Simulation summary

Compound & Space group & System & observed & Functional & Remark & Volume per atom [Å3/atom] \\
\hline
tetragonal Al$_3$Cu$_4$ & I4/mmm, No. 139 & - & - & GGA-PBEsol & - & 12.7 \\
Ti2CoPd3Ge3 & Amm2 & - & - & SevenNet-l3i5 (machine-learned potential) & - & 15.3 \\
tetragonal Fe$_6$GaGe & P4/mmm, No. 123 & (001) plane strained biaxially by +3% & - & WC & - & 11.8 \\
rhombohedral HfSe$_2$ & R-3m, No. 166 & - & - & r²SCAN+D3(BJ) & - & 25.7 \\
hexagonal Cu$_{15}$Pd & P-6m2, No. 187 & - & - & r²SCAN & - & 11.7 \\
Sc4C3 & I-43d & +1.5% biaxial strain in the (001) plane & - & HSE06 & - & 13.6 \\
monoclinic BaO$_5$Ti$_2$ & C2/m, No. 12 & at 4 gigapascals & BaO5Ti2 (C2/m) at ambient pressure: volume = 12.68 Å³/atom (diffraction) & GGA-PBEsol & - & 12.2 \\
orthorhombic Co$_3$Ni$_3$PdPt & Fmmm, No. 69 & - & - & MACE-MPA-0 (machine-learned potential) & - & 12.3 \\
Zr2BiAs & R-3m & - & - & HSE06 & - & 23.0 \\
monoclinic O$_7$Sn$_2$Ta$_2$ & C2/m, No. 12 & (001) plane strained biaxially by +3% & unstrained O7Sn2Ta2 (Fd-3m): volume = 13.08 Å³/atom (diffraction) & PET-OMat-S (machine-learned potential) & - & 14.8 \\
rhombohedral ErKO$_2$ & R-3m, No. 166 & - & volume = 15.78 Å³/atom (diffraction) & GGA-PBEsol & doubtful: the cells may be in different spin or electronic states, so their differences needn't come from the stated change & 15.5 \\
FeNi9Zn2 & P4/mmm & at 5 GPa & - & r²SCAN & - & 10.7 \\
triclinic C$_5$H$_3$ClN$_2$O$_2$ & P1, No. 1 & at 4 gigapascals & C5H3ClN2O2 (P1) at ambient pressure: volume = 11.50 Å³/atom (100 K, diffraction) & r²SCAN+D3(BJ) & - & 9.5 \\
ReO3-type O$_3$W & - & at 10 gigapascals & O3W (P21/c) at ambient pressure: volume = 13.22 Å³/atom (diffraction) & LDA & - & 13.1 \\
tetragonal ordered MgSn$_{0.5}$Si$_{0.5}$N$_2$ & I-4, No. 82 & - & - & MACE-MPA-0+D3(BJ) (machine-learned potential) & - & 12.3 \\
cubic Mg$_2$Se$_4$Sn & Fd-3m, No. 227 & - & - & r²SCAN & - & 24.7 \\